Relaxed structures from a DFT study of interstitial N in La2O3 (Ia-3)

They can include metastable forms and reference structures, such as a clean host or a free molecule. Learned potentials proposed many of the starting structures, and made any amorphous part.

A periodic cell (La32NO48, charge -3), relaxed in r2SCAN with forces of up to 0.23 eV/Å left:
81
Lattice="0 0 -11.3787 0 11.3787 0 11.3787 0 0" pbc="T T T"
La 5.657 5.662 -11.377
La 8.534 8.229 -11.368
La 0.176 0.179 -11.21
La 2.684 3.018 -11.217
O 4.343 1.509 -10.333
O 1.589 7.153 -10.252
O 7.27 4.241 -10.23
O 9.779 9.91 -10.167
O 4.537 9.789 -9.951
N 1.52 1.519 -9.868
O 10.007 1.629 -9.91
O 1.047 4.345 -9.874
O 6.832 7.304 -9.919
O 7.156 1.134 -9.795
O 9.884 6.854 -9.824
O 1.474 10.008 -9.76
O 4.219 4.537 -9.749
La 5.701 2.836 -8.892
La 11.351 8.513 -8.862
La 3.015 0.17 -8.702
La 8.851 0.001 -8.545
La 2.496 5.7 -8.547
La 8.201 5.7 -8.54
La 0.171 2.68 -8.37
La 5.644 8.576 -8.199
O 4.226 6.858 -7.269
O 7.137 10.221 -7.28
O 4.536 1.635 -7.167
O 6.86 4.11 -7.159
O 9.863 4.635 -7.234
O 1.152 7.263 -7.143
O 10.202 9.766 -7.125
O 1.51 1.05 -7.039
O 9.789 1.433 -6.846
O 1.632 4.218 -6.846
O 7.257 7.16 -6.839
O 4.149 9.861 -6.745
La 5.662 0.006 -5.73
La 11.353 0.002 -5.659
La 2.837 2.494 -5.684
La 8.575 3.179 -5.74
La 0.004 5.658 -5.719
La 5.677 5.675 -5.707
La 2.837 8.202 -5.686
La 8.523 8.859 -5.691
O 7.306 1.461 -4.553
O 4.109 4.227 -4.526
O 9.783 7.147 -4.541
O 1.558 9.883 -4.528
O 1.133 1.588 -4.231
O 10.218 4.102 -4.248
O 4.539 7.255 -4.225
O 6.843 9.791 -4.236
O 4.244 1.156 -4.118
O 7.163 4.543 -4.132
O 1.461 6.833 -4.078
O 9.895 10.185 -4.072
La 5.702 2.846 -3.187
La 0.006 8.535 -3.158
La 8.857 5.691 -2.86
La 2.523 11.352 -2.873
La 8.227 0.014 -2.847
La 3.18 5.645 -2.806
La 0.003 2.839 -2.534
La 5.692 8.524 -2.529
O 9.911 1.218 -1.608
O 1.432 4.538 -1.597
O 7.147 6.844 -1.595
O 4.259 10.204 -1.617
O 6.852 1.56 -1.504
O 4.64 4.153 -1.525
O 10.177 7.314 -1.488
O 1.217 9.777 -1.477
O 1.63 1.475 -1.378
O 9.765 4.256 -1.183
O 4.105 7.138 -1.165
O 7.312 9.896 -1.202
La 8.511 2.519 -0.036
La 0 5.726 -0.036
La 2.839 8.85 -0.005
La 5.727 11.354 -0.001

A periodic cell (La32NO48, charge -1), relaxed in r2SCAN with forces of up to 0.35 eV/Å left:
81
Lattice="0 0 -11.3787 0 11.3787 0 11.3787 0 0" pbc="T T T"
La 8.527 2.522 -11.362
La 2.858 3.203 -11.374
O 4.132 1.48 -10.23
O 7.272 4.253 -10.208
O 1.6 7.171 -10.226
O 9.798 9.928 -10.228
O 10.223 1.601 -9.898
O 1.157 4.133 -9.922
O 6.866 7.287 -9.928
O 4.555 9.793 -9.942
O 7.154 1.164 -9.8
O 4.245 4.551 -9.79
O 9.924 6.869 -9.792
O 1.479 10.221 -9.8
La 5.702 2.855 -8.869
La 0.014 8.549 -8.877
La 3.203 0.005 -8.559
La 8.867 0.006 -8.545
La 2.527 5.706 -8.542
La 8.221 5.697 -8.535
La 0.022 2.853 -8.209
La 5.7 8.538 -8.216
O 1.498 1.168 -7.372
O 9.932 4.541 -7.266
O 4.246 6.85 -7.292
O 7.158 10.215 -7.294
O 4.579 1.577 -7.18
O 6.875 4.1 -7.152
O 1.165 7.281 -7.157
O 10.2 9.772 -7.189
O 9.799 1.461 -6.868
O 1.622 4.251 -6.882
O 7.28 7.141 -6.869
O 4.125 9.915 -6.865
La 5.709 0.003 -5.692
La 2.876 2.508 -5.709
La 8.564 3.175 -5.684
La 0.033 5.665 -5.679
La 5.702 5.687 -5.7
La 2.865 8.201 -5.699
La 8.538 8.853 -5.698
La 0.022 11.351 -5.747
O 9.807 7.128 -4.552
O 1.639 9.887 -4.573
O 7.314 1.465 -4.535
O 4.137 4.24 -4.543
N 1.239 1.714 -4.311
O 10.195 4.137 -4.198
O 4.558 7.278 -4.234
O 6.851 9.797 -4.234
O 4.288 1.151 -4.118
O 7.162 4.542 -4.112
O 1.484 6.84 -4.112
O 9.869 10.108 -4.138
O 0.248 0.902 -3.613
La 5.709 2.838 -3.191
La 0.016 8.547 -3.205
La 2.472 0.044 -2.868
La 8.271 0.012 -2.865
La 3.194 5.686 -2.855
La 8.86 5.716 -2.85
La 5.69 8.56 -2.525
La 11.34 2.908 -2.443
O 1.49 4.599 -1.55
O 7.15 6.875 -1.591
O 4.228 10.234 -1.599
O 9.838 1.169 -1.458
O 6.85 1.593 -1.476
O 4.556 4.115 -1.473
O 10.218 7.307 -1.477
O 1.152 9.782 -1.461
O 4.109 7.162 -1.167
O 7.296 9.934 -1.18
O 1.613 1.506 -1.083
O 9.766 4.279 -1.125
La 0.01 0.023 -0.015
La 5.694 0.016 -0.033
La 0.01 5.731 0.001
La 5.699 5.706 -0.007
La 8.545 8.225 -0.011
La 2.848 8.887 -0.025

A periodic cell (La32NO48, charge +1), relaxed in r2SCAN with forces of up to 0.54 eV/Å left:
81
Lattice="0 0 -11.3787 0 11.3787 0 11.3787 0 0" pbc="T T T"
O 4.162 1.518 -10.319
O 7.258 4.247 -10.238
O 1.565 7.283 -10.179
O 9.776 9.925 -10.224
O 4.529 9.759 -9.96
O 10.157 1.631 -9.948
O 1.112 4.157 -9.939
O 6.847 7.271 -9.928
O 7.123 1.163 -9.814
O 4.196 4.561 -9.811
O 9.914 6.868 -9.77
O 1.172 10.743 -9.353
La 5.698 2.892 -8.901
La 11.289 8.544 -8.774
La 3.489 0.003 -8.536
La 2.475 5.702 -8.544
La 8.19 5.697 -8.542
La 8.808 11.373 -8.545
La 11.296 2.89 -8.275
La 5.696 8.493 -8.196
N 1.281 10.885 -7.922
O 1.362 0.938 -7.611
O 9.901 4.53 -7.295
O 4.184 6.839 -7.285
O 7.108 10.222 -7.284
O 6.846 4.106 -7.169
O 4.554 1.627 -7.137
O 1.108 7.246 -7.143
O 10.024 9.686 -7.121
O 9.784 1.444 -6.88
O 1.556 4.137 -6.89
O 7.232 7.125 -6.855
O 4.209 9.886 -6.794
La 5.723 0.003 -5.651
La 2.858 2.524 -5.67
La 8.522 3.167 -5.702
La 5.654 5.671 -5.712
La 11.367 5.664 -5.676
La 2.823 8.238 -5.717
La 8.463 8.806 -5.654
La 11.301 11.271 -5.725
O 4.046 4.196 -4.553
O 7.291 1.472 -4.514
O 9.794 7.128 -4.517
O 1.551 9.903 -4.504
O 1.142 1.567 -4.314
O 10.189 4.096 -4.234
O 4.51 7.269 -4.247
O 6.837 9.816 -4.205
O 4.203 1.176 -4.095
O 7.119 4.527 -4.12
O 1.449 6.848 -4.115
O 9.911 10.188 -4.105
La 5.682 2.848 -3.166
La 11.369 8.515 -3.16
La 2.477 0.008 -2.858
La 8.22 0.003 -2.855
La 3.151 5.694 -2.868
La 8.836 5.685 -2.849
La 11.373 2.86 -2.548
La 5.688 8.536 -2.55
O 9.918 1.174 -1.585
O 1.442 4.552 -1.612
O 7.124 6.856 -1.598
O 4.211 10.205 -1.624
O 6.855 1.59 -1.487
O 4.511 4.124 -1.478
O 10.19 7.282 -1.467
O 1.148 9.797 -1.374
O 1.55 1.481 -1.188
O 9.803 4.246 -1.168
O 4.057 7.178 -1.167
O 7.283 9.923 -1.185
La 5.702 0.017 -0.069
La 2.892 8.832 -0.063
La 11.308 0.066 -0.029
La 8.509 2.551 -0.027
La 2.822 3.191 -0.013
La 5.676 5.7 -0.011
La 11.374 5.741 -0.019
La 8.523 8.217 -0.005

A periodic cell (La32NO48, charge +1, atomic moments summing to 1.5 μB), relaxed in r2SCAN with forces of up to 0.25 eV/Å left:
81
Lattice="0 0 -11.3787 0 11.3787 0 11.3787 0 0" pbc="T T T"
La 0.014 0.019 -11.366
La 2.871 3.199 -11.365
La 5.705 5.699 -11.37
La 8.535 8.22 -11.374
La 2.862 8.86 -11.371
La 8.506 2.506 -11.346
La 0.021 5.755 -11.329
O 9.817 9.929 -10.255
O 4.118 1.468 -10.24
O 7.28 4.236 -10.197
O 1.618 7.166 -10.206
O 10.225 1.589 -9.908
O 1.165 4.105 -9.905
O 6.867 7.264 -9.909
O 4.548 9.788 -9.932
O 7.147 1.158 -9.808
O 4.236 4.535 -9.783
O 9.928 6.855 -9.777
O 1.478 10.236 -9.771
La 5.727 2.864 -8.88
La 0.013 8.51 -8.904
La 3.222 11.368 -8.558
La 8.825 11.359 -8.576
La 2.533 5.697 -8.522
La 8.235 5.671 -8.518
La 0.019 2.82 -8.19
La 5.701 8.518 -8.212
O 4.248 6.834 -7.259
O 7.132 10.21 -7.27
O 1.523 1.15 -7.24
O 4.612 1.581 -7.19
O 9.952 4.492 -7.233
O 10.137 9.675 -7.238
O 6.91 4.062 -7.123
O 1.179 7.309 -7.14
O 9.821 1.367 -6.905
O 7.286 7.125 -6.859
O 4.113 9.909 -6.858
O 1.632 4.229 -6.847
La 0.009 11.095 -5.96
La 3.037 2.588 -5.839
La 0.025 5.697 -5.666
La 5.747 5.677 -5.682
La 2.889 8.191 -5.684
La 8.5 8.823 -5.683
La 5.703 11.351 -5.681
La 8.616 3.128 -5.644
O 7.281 1.447 -4.524
O 4.146 4.236 -4.548
O 9.807 7.15 -4.525
O 1.621 9.962 -4.534
N 1.068 1.776 -4.354
O 11.223 1.478 -4.224
O 4.574 7.271 -4.221
O 6.859 9.801 -4.217
O 9.939 10.162 -4.194
O 4.164 1.192 -4.139
O 10.265 4.173 -4.137
O 7.195 4.502 -4.093
O 1.492 6.866 -4.095
La 5.709 2.838 -3.171
La 0.015 8.543 -3.174
La 8.275 0.011 -2.867
La 3.209 5.709 -2.836
La 8.858 5.732 -2.84
La 2.573 11.328 -2.794
La 5.715 8.535 -2.512
La 11.279 3.025 -2.256
O 7.153 6.868 -1.579
O 4.229 10.235 -1.604
O 9.899 1.197 -1.506
O 6.858 1.575 -1.477
O 4.546 4.11 -1.465
O 1.485 4.618 -1.526
O 10.229 7.316 -1.453
O 1.191 9.81 -1.457
O 1.593 1.506 -1.239
O 4.12 7.166 -1.153
O 7.303 9.934 -1.182
O 9.754 4.297 -1.063
La 5.712 0.006 -0.016

A periodic cell (La32NO48, charge +3), relaxed in r2SCAN with forces of up to 0.54 eV/Å left:
81
Lattice="0 0 -11.3787 0 11.3787 0 11.3787 0 0" pbc="T T T"
O 4.15 1.462 -10.24
O 7.258 4.229 -10.229
O 1.553 7.288 -10.163
O 9.837 9.888 -10.199
O 10.221 1.643 -10
O 1.139 4.169 -9.939
O 6.833 7.277 -9.921
O 4.493 9.781 -9.927
O 7.161 1.157 -9.797
O 4.212 4.531 -9.81
O 9.886 6.785 -9.789
O 1.205 10.601 -9.278
La 5.717 2.888 -8.886
La 11.234 8.338 -8.783
La 3.578 0.001 -8.533
La 8.891 0.004 -8.536
La 2.526 5.69 -8.537
La 8.143 5.691 -8.535
N 0.481 11.367 -8.538
La 11.233 3.035 -8.287
La 5.719 8.489 -8.187
O 1.196 0.74 -7.78
O 9.889 4.594 -7.284
O 4.212 6.849 -7.26
O 7.167 10.221 -7.273
O 6.831 4.105 -7.151
O 4.495 1.601 -7.141
O 1.139 7.208 -7.133
O 10.226 9.745 -7.077
O 9.842 1.496 -6.871
O 1.554 4.093 -6.911
O 7.258 7.153 -6.84
O 4.162 9.92 -6.828
La 8.514 3.181 -5.681
La 5.686 5.698 -5.681
La 2.83 8.209 -5.683
La 8.511 8.821 -5.667
La 5.744 0.003 -5.64
La 2.909 2.584 -5.607
La 0.008 5.662 -5.637
La 11.224 11.351 -5.509
O 7.294 1.466 -4.522
O 4.074 4.215 -4.532
O 9.815 7.138 -4.518
O 1.543 9.94 -4.522
O 1.173 1.592 -4.302
O 10.2 4.094 -4.228
O 4.507 7.277 -4.234
O 6.852 9.789 -4.23
O 4.237 1.19 -4.084
O 7.135 4.529 -4.106
O 1.47 6.847 -4.096
O 9.904 10.202 -4.04
La 5.708 2.859 -3.14
La 0.008 8.491 -3.15
La 2.533 0.003 -2.844
La 3.171 5.69 -2.847
La 8.841 5.689 -2.844
La 8.164 11.376 -2.845
La 0.008 2.888 -2.538
La 5.702 8.523 -2.548
O 9.904 1.172 -1.649
O 1.467 4.537 -1.597
O 7.134 6.854 -1.586
O 4.237 10.195 -1.607
O 6.853 1.587 -1.461
O 4.51 4.107 -1.46
O 10.201 7.284 -1.464
O 1.176 9.788 -1.39
O 1.539 1.442 -1.163
O 9.814 4.24 -1.17
O 4.072 7.163 -1.161
O 7.289 9.914 -1.165
La 11.227 0.024 -0.182
La 5.738 0.003 -0.05
La 0.006 5.719 -0.051
La 2.913 8.798 -0.088
La 8.507 2.561 -0.022
La 2.832 3.175 -0.011
La 5.685 5.684 -0.009
La 8.518 8.2 -0.01

A periodic cell (La32NO48, charge -2, atomic moments summing to 0.7 μB), relaxed in r2SCAN:
81
Lattice="0 0 -11.3787 0 11.3787 0 11.3787 0 0" pbc="T T T"
La 8.53 8.223 -11.376
La 0.123 0.121 -11.245
La 2.738 3.073 -11.24
O 4.336 1.499 -10.33
O 7.265 4.242 -10.23
O 1.588 7.164 -10.246
O 9.79 9.922 -10.189
O 10.032 1.62 -9.903
O 1.056 4.335 -9.886
O 6.833 7.289 -9.92
O 4.539 9.801 -9.941
O 7.159 1.138 -9.805
N 1.551 1.54 -9.839
O 4.209 4.525 -9.766
O 9.886 6.86 -9.819
O 1.473 10.045 -9.75
La 5.712 2.835 -8.889
La 11.36 8.52 -8.856
La 3.112 0.116 -8.672
La 8.85 0.011 -8.54
La 2.496 5.711 -8.546
La 8.209 5.69 -8.539
La 0.105 2.768 -8.326
La 5.656 8.554 -8.205
O 9.899 4.584 -7.26
O 4.227 6.856 -7.269
O 7.135 10.211 -7.283
O 4.533 1.607 -7.177
O 6.859 4.109 -7.156
O 1.476 1.071 -7.135
O 1.157 7.266 -7.136
O 10.195 9.774 -7.136
O 1.612 4.217 -6.855
O 9.79 1.452 -6.844
O 7.264 7.152 -6.848
O 4.125 9.894 -6.804
La 5.675 -0.001 -5.718
La 2.835 2.493 -5.7
La 8.557 3.176 -5.723
La 0.004 5.665 -5.703
La 5.678 5.677 -5.701
La 2.846 8.211 -5.69
La 8.523 8.855 -5.69
La 11.363 11.375 -5.685
O 7.291 1.464 -4.543
O 4.101 4.217 -4.528
O 9.792 7.148 -4.543
O 1.573 9.894 -4.523
O 1.147 1.583 -4.237
O 10.213 4.101 -4.24
O 4.534 7.258 -4.228
O 6.843 9.791 -4.237
O 4.238 1.153 -4.124
O 7.144 4.533 -4.111
O 1.46 6.841 -4.079
O 9.906 10.194 -4.091
La 5.681 2.837 -3.173
La 0.003 8.543 -3.16
La 8.231 0.006 -2.854
La 8.852 5.698 -2.861
La 2.523 11.365 -2.86
La 3.17 5.647 -2.822
La 0.01 2.84 -2.524
La 5.696 8.517 -2.532
O 9.929 1.192 -1.589
O 1.45 4.528 -1.576
O 7.141 6.834 -1.587
O 4.251 10.195 -1.619
O 6.866 1.566 -1.502
O 4.554 4.102 -1.468
O 10.179 7.314 -1.487
O 1.192 9.797 -1.459
O 1.624 1.478 -1.311
O 9.775 4.252 -1.189
O 4.096 7.134 -1.17
O 7.312 9.897 -1.205
La 8.522 2.525 -0.026
La 5.658 5.671 -0.001
La 11.377 5.729 -0.032
La 2.84 8.855 -0.001
La 5.73 11.358 -0.02

A periodic cell (La32NO48, atomic moments summing to 0.7 μB), relaxed in r2SCAN with forces of up to 0.43 eV/Å left:
81
Lattice="0 0 -11.3787 0 11.3787 0 11.3787 0 0" pbc="T T T"
La 0.002 0.014 -11.371
La 8.513 2.515 -11.356
La 2.864 3.2 -11.372
La 0.011 5.742 -11.354
O 4.13 1.474 -10.241
O 7.27 4.246 -10.204
O 1.603 7.174 -10.218
O 9.798 9.928 -10.226
O 10.218 1.593 -9.899
O 1.164 4.126 -9.917
O 6.865 7.277 -9.924
O 4.554 9.783 -9.947
O 7.152 1.156 -9.802
O 4.241 4.542 -9.79
O 9.924 6.868 -9.783
O 1.481 10.217 -9.791
La 5.716 2.858 -8.877
La 0.011 8.534 -8.88
La 3.215 11.374 -8.572
La 2.534 5.711 -8.541
La 8.221 5.69 -8.527
La 8.852 11.377 -8.544
La 0.012 2.85 -8.217
La 5.704 8.526 -8.221
O 1.512 1.173 -7.368
O 9.935 4.526 -7.254
O 4.252 6.843 -7.279
O 7.146 10.216 -7.28
O 4.59 1.583 -7.182
O 10.195 9.752 -7.196
O 6.886 4.084 -7.143
O 1.168 7.285 -7.15
O 9.83 1.429 -6.863
O 1.623 4.24 -6.873
O 7.284 7.142 -6.864
O 4.118 9.908 -6.867
La 2.947 2.555 -5.795
La 0.047 11.259 -5.838
La 8.579 3.154 -5.671
La 0.022 5.676 -5.671
La 5.727 5.683 -5.692
La 2.873 8.189 -5.698
La 8.533 8.849 -5.692
La 5.701 11.365 -5.689
O 4.147 4.235 -4.56
O 7.285 1.455 -4.53
O 9.807 7.134 -4.539
O 1.643 9.922 -4.543
N 1.136 1.798 -4.344
O 10.222 4.127 -4.18
O 4.562 7.276 -4.232
O 6.852 9.798 -4.229
O 9.897 10.123 -4.152
O 4.2 1.172 -4.129
O 7.176 4.521 -4.099
O 1.485 6.848 -4.106
O 0.142 1.083 -3.791
La 5.701 2.839 -3.183
La 0.009 8.542 -3.188
La 8.277 0.012 -2.862
La 3.202 5.689 -2.851
La 8.86 5.718 -2.845
La 2.526 11.367 -2.817
La 5.703 8.543 -2.521
La 11.315 2.969 -2.358
O 7.154 6.869 -1.592
O 4.217 10.242 -1.618
O 9.857 1.172 -1.46
O 6.845 1.585 -1.475
O 4.55 4.111 -1.471
O 1.494 4.617 -1.529
O 10.221 7.314 -1.462
O 1.179 9.807 -1.468
O 1.6 1.496 -1.153
O 4.113 7.163 -1.167
O 7.294 9.934 -1.184
O 9.756 4.29 -1.098
La 5.705 0.008 -0.023
La 5.701 5.706 -0.004
La 8.534 8.225 -0.003
La 2.856 8.869 -0.008

A periodic cell (La32NO48, charge +2, atomic moments summing to 0.8 μB), relaxed in r2SCAN with forces of up to 0.62 eV/Å left:
81
Lattice="0 0 -11.3787 0 11.3787 0 11.3787 0 0" pbc="T T T"
O 4.168 1.491 -10.285
O 7.263 4.241 -10.235
O 1.556 7.286 -10.171
O 9.818 9.912 -10.206
O 10.171 1.617 -9.959
O 4.511 9.77 -9.96
O 1.119 4.164 -9.946
O 6.836 7.276 -9.929
O 7.13 1.158 -9.808
O 4.198 4.554 -9.814
O 9.904 6.843 -9.775
O 1.194 10.774 -9.306
La 5.707 2.904 -8.901
La 11.261 8.459 -8.776
La 3.584 0.021 -8.567
La 2.484 5.696 -8.538
La 8.169 5.7 -8.537
La 8.825 11.368 -8.534
La 11.261 2.952 -8.293
La 5.691 8.485 -8.195
N 1.086 11.019 -7.985
O 1.367 0.948 -7.704
O 9.889 4.556 -7.29
O 4.187 6.838 -7.272
O 7.1 10.223 -7.285
O 4.526 1.616 -7.151
O 6.842 4.101 -7.163
O 1.115 7.238 -7.134
O 10.063 9.699 -7.107
O 9.824 1.452 -6.879
O 1.547 4.123 -6.897
O 7.229 7.135 -6.852
O 4.155 9.911 -6.835
La 8.52 3.167 -5.695
La 5.665 5.673 -5.701
La 11.37 5.665 -5.66
La 2.824 8.22 -5.698
La 8.474 8.806 -5.661
La 2.868 2.545 -5.649
La 11.263 11.293 -5.622
La 5.713 11.374 -5.645
O 7.284 1.463 -4.529
O 4.051 4.197 -4.55
O 9.798 7.131 -4.513
O 1.543 9.912 -4.511
O 1.145 1.571 -4.315
O 10.194 4.089 -4.233
O 4.512 7.268 -4.247
O 6.836 9.811 -4.215
O 4.207 1.182 -4.094
O 7.127 4.522 -4.117
O 1.459 6.844 -4.104
O 9.91 10.193 -4.082
La 5.688 2.85 -3.161
La 11.375 8.501 -3.154
La 2.49 0.003 -2.853
La 8.204 0.004 -2.858
La 3.164 5.686 -2.862
La 8.841 5.679 -2.847
La 5.696 8.525 -2.558
La 0.004 2.872 -2.545
O 9.916 1.176 -1.608
O 1.457 4.546 -1.604
O 7.132 6.854 -1.593
O 4.221 10.194 -1.625
O 6.856 1.587 -1.486
O 4.512 4.11 -1.47
O 10.19 7.285 -1.463
O 1.158 9.793 -1.374
O 1.55 1.467 -1.177
O 9.811 4.238 -1.167
O 4.066 7.168 -1.168
O 7.288 9.922 -1.183
La 5.722 0.014 -0.078
La 11.273 0.064 -0.085
La 2.897 8.806 -0.082
La 8.508 2.549 -0.024
La 2.825 3.186 -0.015
La 0 5.734 -0.038
La 5.682 5.689 -0.016
La 8.517 8.216 -0.009

A periodic cell (La32NO48, charge +3), relaxed in r2SCAN with forces of up to 0.44 eV/Å left:
81
Lattice="0 0 -11.3787 0 11.3787 0 11.3787 0 0" pbc="T T T"
La 5.788 0.063 -11.367
La 8.548 2.509 -11.369
La 8.533 8.215 -11.377
La 5.813 5.578 -11.318
La 2.906 9.357 -11.333
O 2.068 6.977 -10.555
O 4.119 1.453 -10.216
O 7.308 4.241 -10.215
O 9.775 9.922 -10.19
O 10.23 1.61 -9.915
O 1.198 4.184 -9.902
O 6.855 7.248 -9.92
O 4.603 9.876 -9.882
O 7.172 1.19 -9.78
O 4.269 4.521 -9.782
O 9.99 6.857 -9.795
O 1.466 10.209 -9.76
La 5.709 2.84 -8.823
La 11.307 8.589 -8.808
La 3.212 0.041 -8.453
La 8.845 0.021 -8.516
La 8.231 5.704 -8.495
La 2.614 5.554 -8.368
La 0.006 2.839 -8.202
La 5.715 8.526 -8.178
O 1.469 1.157 -7.269
O 9.921 4.512 -7.293
O 1.222 7.244 -7.289
O 7.161 10.216 -7.26
O 4.259 6.825 -7.207
O 10.234 9.763 -7.168
O 4.548 1.583 -7.143
O 6.861 4.134 -7.141
O 9.807 1.454 -6.853
O 1.609 4.207 -6.796
O 7.301 7.163 -6.833
O 4.13 9.907 -6.821
La 5.711 0.013 -5.682
La 2.852 2.464 -5.683
La 8.542 3.16 -5.694
La 5.746 5.702 -5.652
La 11.329 5.701 -5.728
La 2.847 8.208 -5.689
La 8.555 8.866 -5.684
La 0.002 11.375 -5.687
O 4.107 4.2 -4.581
O 7.283 1.46 -4.516
O 9.796 7.163 -4.526
O 1.576 9.893 -4.526
O 1.165 1.558 -4.225
O 10.214 4.129 -4.242
O 1.433 6.821 -4.166
O 6.861 9.769 -4.212
O 4.238 1.154 -4.093
O 7.152 4.509 -4.093
O 4.461 7.239 -4.087
O 9.938 10.207 -4.095
La 5.704 2.834 -3.164
La 0.005 8.521 -3.149
La 3.068 5.531 -3.028
La 2.509 0.02 -2.893
La 8.25 0.024 -2.855
La 8.833 5.7 -2.89
La 11.356 2.804 -2.563
La 5.777 8.601 -2.59
O 9.918 1.166 -1.574
O 1.413 4.432 -1.618
O 7.06 6.869 -1.585
O 4.274 10.211 -1.59
O 6.875 1.623 -1.451
O 4.493 4.188 -1.483
O 10.196 7.229 -1.448
O 1.177 9.827 -1.437
O 1.593 1.427 -1.15
O 9.745 4.221 -1.19
O 7.311 9.928 -1.192
O 3.511 6.886 -0.747
N 2.289 6.743 -0.417
La 11.322 0.04 0
La 2.848 3.152 -0.001
La 11.218 5.547 -0.049

A periodic cell (La32NO48, charge +1, atomic moments summing to 1.5 μB), relaxed in r2SCAN with forces of up to 0.87 eV/Å left:
81
Lattice="0 0 -11.3787 0 11.3787 0 11.3787 0 0" pbc="T T T"
La 8.56 2.482 -11.357
La 2.864 3.19 -11.355
La 5.656 5.637 -11.366
La 0 5.678 -11.354
La 2.837 8.852 -11.358
La 5.692 11.339 -11.352
O 9.159 10.546 -11.116
O 4.094 1.438 -10.206
O 7.287 4.205 -10.208
O 1.589 7.139 -10.168
N 9.719 9.914 -10.152
O 1.162 4.094 -9.89
O 6.814 7.227 -9.916
O 4.519 9.767 -9.892
O 10.24 1.572 -9.85
O 4.229 4.509 -9.77
O 9.904 6.912 -9.782
O 1.425 10.205 -9.762
O 7.15 1.159 -9.731
La 5.687 2.831 -8.84
La 0.075 8.464 -8.763
La 2.545 5.665 -8.509
La 8.209 5.67 -8.516
La 3.184 11.364 -8.502
La 8.798 0.155 -8.333
La 0.026 2.86 -8.165
La 5.689 8.52 -8.178
O 1.475 1.156 -7.254
O 9.927 4.54 -7.252
O 4.238 6.839 -7.261
O 10.204 9.83 -7.181
O 7.153 10.235 -7.239
O 4.544 1.559 -7.132
O 6.861 4.089 -7.138
O 1.175 7.262 -7.123
O 9.802 1.492 -6.757
O 1.611 4.226 -6.823
O 7.282 7.144 -6.843
O 4.111 9.898 -6.82
La 2.873 2.507 -5.674
La 0.012 5.677 -5.655
La 5.691 5.673 -5.676
La 2.861 8.187 -5.66
La 8.54 8.848 -5.672
La 0.035 11.369 -5.657
La 8.528 3.192 -5.641
La 5.693 11.359 -5.642
O 7.307 1.431 -4.487
O 4.125 4.204 -4.506
O 9.807 7.147 -4.518
O 1.6 9.901 -4.51
O 1.186 1.575 -4.223
O 10.225 4.112 -4.21
O 4.517 7.245 -4.228
O 6.866 9.77 -4.21
O 4.25 1.15 -4.077
O 7.153 4.513 -4.086
O 1.46 6.847 -4.074
O 9.929 10.2 -4.098
La 5.713 2.821 -3.142
La 0.002 8.536 -3.144
La 2.547 11.363 -2.857
La 3.171 5.669 -2.835
La 8.874 5.658 -2.849
La 8.229 11.335 -2.8
La 0.02 2.871 -2.533
La 5.643 8.515 -2.523
O 9.998 1.203 -1.595
O 1.461 4.547 -1.552
O 7.113 6.77 -1.601
O 4.204 10.204 -1.56
O 10.194 7.248 -1.46
O 6.88 1.526 -1.427
O 4.528 4.072 -1.447
O 1.143 9.842 -1.422
O 1.659 1.497 -1.183
O 7.165 9.799 -1.197
O 9.802 4.222 -1.138
O 4.073 7.13 -1.144
La 8.402 8.01 -0.102
La 0.193 0.175 -0.013

A periodic cell (La32NO48, charge +1, atomic moments summing to 1.5 μB), relaxed in r2SCAN with forces of up to 0.40 eV/Å left:
81
Lattice="0 0 -11.3787 0 11.3787 0 11.3787 0 0" pbc="T T T"
La 11.358 0 -11.364
La 2.829 3.179 -11.371
La 11.362 5.694 -11.375
O 7.293 4.266 -10.278
O 1.576 7.154 -10.216
O 9.771 9.929 -10.202
O 4.1 1.484 -10.145
O 10.21 1.58 -9.904
O 1.156 4.107 -9.9
O 6.842 7.313 -9.914
O 4.487 9.8 -9.908
O 7.154 1.186 -9.813
O 4.232 4.57 -9.809
O 9.916 6.871 -9.801
O 1.448 10.219 -9.772
La 5.791 2.975 -9.039
La 11.354 8.524 -8.861
La 3.098 11.321 -8.582
La 8.836 0.004 -8.518
La 2.487 5.7 -8.531
La 8.22 5.736 -8.536
La 11.371 2.841 -8.202
La 5.672 8.54 -8.19
O 6.935 4.165 -7.258
O 9.919 4.528 -7.279
O 4.202 6.855 -7.28
O 1.511 1.186 -7.222
O 4.616 1.55 -7.168
O 1.14 7.282 -7.152
O 10.197 9.784 -7.151
O 7.115 10.237 -7.22
O 9.792 1.457 -6.852
O 1.554 4.237 -6.814
O 7.237 7.155 -6.835
O 4.072 9.955 -6.848
N 5.07 2.527 -6.468
La 8.513 3.163 -5.707
La 5.637 5.657 -5.721
La 11.341 5.706 -5.688
La 2.819 8.2 -5.679
La 8.534 8.84 -5.689
La 11.348 11.349 -5.688
La 2.628 2.584 -5.518
La 5.708 11.211 -5.519
O 7.258 1.404 -4.515
O 9.759 7.143 -4.521
O 1.563 9.913 -4.519
O 3.988 4.254 -4.449
O 1.059 1.57 -4.168
O 10.188 4.093 -4.231
O 4.53 7.28 -4.243
O 6.863 9.742 -4.184
O 4.161 1.145 -4.109
O 7.107 4.507 -4.148
O 1.44 6.856 -4.106
O 9.907 10.206 -4.103
La 5.65 2.841 -3.186
La 11.357 8.516 -3.164
La 8.831 5.681 -2.851
La 3.139 5.717 -2.818
La 2.477 11.357 -2.815
La 8.219 11.377 -2.818
La 11.334 2.861 -2.474
La 5.669 8.518 -2.491
O 9.903 1.153 -1.563
O 1.444 4.526 -1.57
O 7.139 6.86 -1.595
O 4.21 10.226 -1.585
O 6.827 1.584 -1.464
O 10.193 7.262 -1.463
O 4.522 4.106 -1.445
O 1.134 9.783 -1.448
O 9.771 4.234 -1.162
O 1.572 1.46 -1.133
O 4.097 7.172 -1.147
O 7.254 9.931 -1.145
La 5.667 0.003 0
La 8.546 2.51 -0.021
La 5.679 5.733 -0.026
La 8.525 8.222 -0.002
La 2.826 8.853 -0.009
